trigonal Ge2SnS2Te (space group P3m1) was studied in HSEsol, where its computed smallest direct gap equals 0.773 eV. half-Heusler VCoSn (space group F-43m) was studied in DFT (r2SCAN), where its computed smallest direct gap equals 1.373 eV. cubic LiCuTe (space group F-43m) was studied in hybrid DFT (HSE06), where its computed smallest direct gap equals 2.126 eV. When unstrained SrNbNO2 (perovskite, I4/mcm) is measured, the band gap is 1.8 eV (powder, UV-vis diffuse reflectance spectroscopy). Within hybrid DFT (HSE06), tetragonal SrNbNO2 (space group P4mm) (shear strain of +1.5% between the [100] and [001] directions) is found to have a computed smallest direct gap of 3.349 eV.